Simulation summary

[DFT-r2SCAN] ordered Mg0.4Cd0.6S0.2Se0.8 (R3m, no. 160): V/N = 27.1 Å3/atom
[DFT-r2SCAN] Li2 N2 Sn1 (P-3m1, no. 164): V/N = 10.0 Å3/atom
[PET-MAD-S 1.6 (machine-learned potential)] Ru2C (Pnnm): V/N = 11.3 Å3/atom
[DFT-PBEsol] ordered Mg0.4Hg0.6Se0.2Te0.8 (R3m, no. 160): V/N = 32.9 Å3/atom
[PET-OMat-S (machine-learned potential)] Cu1 La2 N1 Zn1 (P4/mmm, no. 123): V/N = 20.9 Å3/atom
[PET-MAD-S 1.6 (machine-learned potential)] Al4 As1 N1 P2 (Pmm2, no. 25), -0.5% uniaxial deformation along [001]: V/N = 17.9 Å3/atom
[MS1] Al2 As2 B2 N1 P1 (P1, no. 1): V/N = 14.3 Å3/atom
[DFT-PBEsol] Cd1 K1 Li1 S2 (P3m1, no. 156): V/N = 22.6 Å3/atom
[DFT-PBEsol] Be2 Mg2 O1 Te3 (P-4m2, no. 115): V/N = 21.7 Å3/atom
[DFT-HSE06] Au1 Ir1 Ti4 (P4/mmm, no. 123): V/N = 16.1 Å3/atom
[DFT-HSE06] As2 Ba1 Cu1 Sr1 (Cmc21, no. 36) (remark: doubtful: this method may have relaxed the cell to another structure than the given one): V/N = 29.1 Å3/atom
[HSEsol] Cs2KAuF6 (Fm-3m): V/N = 19.5 Å3/atom
[HISS] Nb5V3Au4 (P1): V/N = 16.6 Å3/atom
[SCAN] Fe3Al (Fm-3m), -1% biaxial strain in the (001) plane: V/N = 12.1 Å3/atom
[PET-OMAD-S (machine-learned potential)] InGaN2 (P3m1): V/N = 13.4 Å3/atom
[PET-OMat-S (machine-learned potential)] Au2 Nb3 (I4/mmm, no. 139), +1.5% uniaxial deformation along [100]: V/N = 18.1 Å3/atom; vs experimental value: unstrained Au2 Nb3 (I4/mmm): volume = 17.34 Å³/atom (diffraction)
[PBEsol+D3(BJ)] calcium oxide (F-43m, no. 216): V/N = 17.1 Å3/atom; vs experimental value: CaO (Fm-3m): volume = 13.97 Å³/atom (293 K, diffraction)
[DFT-r2SCAN] ordered Cd0.5Hg0.25Zn0.25S0.75Se0.25 (Pm, no. 6): V/N = 24.8 Å3/atom
[DFT-PBEsol] Ge1 Si4 Sn1 (I-4m2, no. 119), (001) in-plane biaxial strain of -0.75%: V/N = 22.3 Å3/atom
[DFT-HSE06] Ba1 Cd1 La2 (P4mm, no. 99): V/N = 39.7 Å3/atom
[BEEF-vdW] K2InBiCl6 (R3): V/N = 36.2 Å3/atom
[DFT-PBEsol] RbLiCdF6 (P312): V/N = 16.9 Å3/atom
[DFT-HSE06] Na1 Sb1 Te2 (P4mm, no. 99): V/N = 32.2 Å3/atom
[DFT-PBEsol] ordered Hf1.5Ti2.5In (C2, no. 5): V/N = 19.1 Å3/atom
[DFT-PBEsol] ordered MgTe0.25Se0.75 (P-43m, no. 215): V/N = 27.8 Å3/atom
[rigid-ion Morse (force field)] ordered MgSn0.5Ge0.5O3 (C2/m, no. 12): V/N = 10.2 Å3/atom
[rigid-ion Morse (force field)] ordered MgSi0.5Ge0.5O3 (C2/m, no. 12): V/N = 9.1 Å3/atom
[DFT-PBEsol] AlB2-type VB2 (P6/mmm): V/N = 7.7 Å3/atom; vs experimental value: volume = 7.82 Å³/atom (diffraction)
[DFT-PBEsol] Ga2 In1 P3 (I-4m2, no. 119): V/N = 21.8 Å3/atom
[PET-MAD-S 1.6 (machine-learned potential)] La1 S1 Se1 Y1 (Cm, no. 8): V/N = 24.8 Å3/atom
[Stillinger-Weber (force field)] ordered Cd0.25Hg0.25Zn0.5Se (Cm, no. 8), -1% uniaxial deformation along [100]: V/N = 25.1 Å3/atom
[DFT-PBEsol] ordered In0.4Ga0.6P0.8Sb0.2 (Cm, no. 8): V/N = 23.7 Å3/atom